With PBEsol, we obtain for Pb₃SeTe₂ in P-6m2, No. 187 a stiffness matrix element C33 of 83.65 GPa and a stiffness matrix element C44 of 31.42 GPa.

With PBE, we obtain for wurtzite aluminum antimonide a stiffness matrix element C33 of 104.5 GPa and a stiffness matrix element C44 of 22.95 GPa.

With PBEsol, we obtain for LuSi2NbO8 in I-4m2 a stiffness matrix element C33 of 482.0 GPa, a stiffness matrix element C44 of 99.63 GPa, a Poisson's ratio (Voigt–Reuss–Hill average) of 0.297, a v_L (polycrystal) of 7.822 km s⁻¹, a shear sound speed (polycrystalline) of 4.206 km s⁻¹ and a Debye characteristic temperature from elastic data of 633.9 K.

With PBEsol, we obtain for Au₆CdZrSe₆ in R3, No. 146 a stiffness matrix element C33 of 39.17 GPa, a stiffness matrix element C44 of 14.62 GPa, a Poisson's ratio (Voigt–Reuss–Hill average) of 0.286, a v_L (polycrystal) of 1.750 km s⁻¹, a shear sound speed (polycrystalline) of 0.958 km s⁻¹ and a Debye characteristic temperature from elastic data of 109.9 K.

Calculations on ordered ZrS₁.₅Se₀.₅ in P3m1, No. 156 with LDA yield a stiffness matrix element C33 of 51.62 GPa and a stiffness matrix element C44 of 14.11 GPa.

With PBEsol, we obtain for ordered CdS₀.₇₅Se₀.₂₅ in P3m1, No. 156 a stiffness matrix element C33 of 91.91 GPa and a stiffness matrix element C44 of 14.31 GPa.

Calculations on Cu2InGaO4 in P-3m1 with PBEsol yield a stiffness matrix element C33 of 413.9 GPa, a stiffness matrix element C44 of 22.59 GPa, a Poisson's ratio (Voigt–Reuss–Hill average) of 0.364, a v_L (polycrystal) of 5.669 km s⁻¹, a shear sound speed (polycrystalline) of 2.621 km s⁻¹ and a Debye characteristic temperature from elastic data of 380.8 K.

Calculations on 2H-silicon carbide (starting prototype: wurtzite) with PBE+D3 yield a stiffness matrix element C33 of 550.1 GPa, a stiffness matrix element C44 of 158.1 GPa, a Poisson's ratio (Voigt–Reuss–Hill average) of 0.159, a calculated Vickers hardness (empirical relation) of 29.14 GPa, a v_L (polycrystal) of 12.17 km s⁻¹ and a shear sound speed (polycrystalline) of 7.751 km s⁻¹. When SiC (6H, 15R and 3C mixture) is measured, the Poisson's ratio is 0.165 (ceramic, hot-pressed, mixed polytypes). When SiC (phase not stated) is measured, the longitudinal speed of sound is 11.94 km/s (ceramic, sintered, 3.16 g/cm3) and the transverse speed of sound is 7.27 km/s (approximate). When SiC (α, P63mc) is measured, the Vickers hardness is 24 GPa (298 K, approximate value, micro Vickers indentation).

Calculations on AuGa₂ in P-3m1, No. 164 with r²SCAN yield a stiffness matrix element C33 of 163.6 GPa, a stiffness matrix element C44 of 37.16 GPa, a Poisson's ratio (Voigt–Reuss–Hill average) of 0.368, a v_L (polycrystal) of 3.043 km s⁻¹, a shear sound speed (polycrystalline) of 1.389 km s⁻¹ and a Debye characteristic temperature from elastic data of 178.1 K. Experimentally, AuGa2 (Fm-3m) has a Debye temperature of 140 K (from 197Au recoil-free fraction, Mössbauer recoil-free fraction).

Calculations on lonsdaleite (C) in P63/mmc with PBE yield a stiffness matrix element C33 of 1292 GPa, a stiffness matrix element C44 of 465.1 GPa, a Poisson's ratio (Voigt–Reuss–Hill average) of 0.064, a calculated Vickers hardness (empirical relation) of 79.86 GPa, a v_L (polycrystal) of 18.07 km s⁻¹ and a shear sound speed (polycrystalline) of 12.33 km s⁻¹. As measured, C (Fd-3m) has a longitudinal speed of sound of 18.15 km/s (295 K, Voigt-Reuss-Hill average of measured elastic constants). As measured, C (diamond, Fd-3m) has a Poisson's ratio of 0.07 (indenter), a Vickers hardness of 7000 kgf/mm², or 68.65 GPa and a transverse speed of sound of 12.3 km/s (derived from measured elastic constants).

With PBE, we obtain for PbSiC₂ in P6₃mc, No. 186 a stiffness matrix element C33 of 322.4 GPa and a stiffness matrix element C44 of 76.98 GPa.

Calculations on ordered Cd₀.₅Zn₀.₅S in P3m1, No. 156 (in the CdZnSe₂ lattice) with PBEsol yield a stiffness matrix element C33 of 80.92 GPa and a stiffness matrix element C44 of 21.33 GPa.

With r²SCAN, we obtain for SrMg2Bi2 in P-3m1 a stiffness matrix element C33 of 65.33 GPa and a stiffness matrix element C44 of 26.46 GPa.

With PBE, we obtain for NaBeAs in P6₃/mmc, No. 194 a stiffness matrix element C33 of 53.65 GPa, a stiffness matrix element C44 of 16.70 GPa, a Poisson's ratio (Voigt–Reuss–Hill average) of 0.204, a v_L (polycrystal) of 5.350 km s⁻¹, a shear sound speed (polycrystalline) of 3.263 km s⁻¹ and a Debye characteristic temperature from elastic data of 401.2 K.

With PBEsol+D3, we obtain for wurtzite zinc sulphide a stiffness matrix element C33 of 171.0 GPa and a stiffness matrix element C44 of 26.40 GPa. In experiments on it, the C33 is 140 GPa (single crystal, ultrasonic) and the C44 is 28.6 GPa.

With PBEsol, we obtain for TiNiSi2 in P4/mmm a stiffness matrix element C33 of 281.2 GPa and a stiffness matrix element C44 of 54.02 GPa.

Calculations on CaCd₂As₂ in P-3m1, No. 164 with PBEsol yield a stiffness matrix element C33 of 88.13 GPa, a stiffness matrix element C44 of 27.85 GPa, a Poisson's ratio (Voigt–Reuss–Hill average) of 0.264, a v_L (polycrystal) of 4.103 km s⁻¹, a shear sound speed (polycrystalline) of 2.325 km s⁻¹ and a Debye characteristic temperature from elastic data of 269.0 K.

With PBEsol, we obtain for Al₄AsPN₂ in P-42m, No. 111 a stiffness matrix element C33 of 153.8 GPa, a stiffness matrix element C44 of 77.44 GPa, a Poisson's ratio (Voigt–Reuss–Hill average) of 0.324, a calculated Vickers hardness (empirical relation) of 7.151 GPa, a v_L (polycrystal) of 7.410 km s⁻¹ and a shear sound speed (polycrystalline) of 3.783 km s⁻¹.

Calculations on ordered Ba₀.₅Sr₀.₅Cl₂ in P4/mmm, No. 123 with PBEsol yield a stiffness matrix element C33 of 64.45 GPa, a stiffness matrix element C44 of 9.73 GPa, a Poisson's ratio (Voigt–Reuss–Hill average) of 0.332, a v_L (polycrystal) of 3.964 km s⁻¹, a shear sound speed (polycrystalline) of 1.989 km s⁻¹ and a Debye characteristic temperature from elastic data of 214.2 K.

With r²SCAN, we obtain for InBNSb in P3m1 a stiffness matrix element C33 of 235.6 GPa, a stiffness matrix element C44 of 31.60 GPa, a Poisson's ratio (Voigt–Reuss–Hill average) of 0.281, a v_L (polycrystal) of 5.117 km s⁻¹, a shear sound speed (polycrystalline) of 2.825 km s⁻¹ and a Debye characteristic temperature from elastic data of 361.7 K.

Calculations on Ge₃Si₂C in P3m1, No. 156 with GFN1-xTB (tight binding) yield a stiffness matrix element C33 of 179.8 GPa, a stiffness matrix element C44 of 34.05 GPa, a Poisson's ratio (Voigt–Reuss–Hill average) of 0.370, a calculated Vickers hardness (empirical relation) of 3.897 GPa, a v_L (polycrystal) of 5.607 km s⁻¹ and a shear sound speed (polycrystalline) of 2.548 km s⁻¹.

With LDA, we obtain for nickel(II) bromide in R-3m, No. 166 a stiffness matrix element C33 of 36.02 GPa, a stiffness matrix element C44 of 6.60 GPa and a Poisson's ratio (Voigt–Reuss–Hill average) of 0.296.

Calculations on ordered PbS₀.₅Se₀.₅ in R-3m, No. 166 with LDA yield a stiffness matrix element C33 of 89.90 GPa, a stiffness matrix element C44 of 55.40 GPa, a Poisson's ratio (Voigt–Reuss–Hill average) of 0.259, a v_L (polycrystal) of 3.595 km s⁻¹, a shear sound speed (polycrystalline) of 2.051 km s⁻¹ and a Debye characteristic temperature from elastic data of 229.8 K.

Calculations on ZnCl2 in R-3m with LDA yield a stiffness matrix element C33 of 26.46 GPa, a stiffness matrix element C44 of 5.85 GPa and a Poisson's ratio (Voigt–Reuss–Hill average) of 0.289.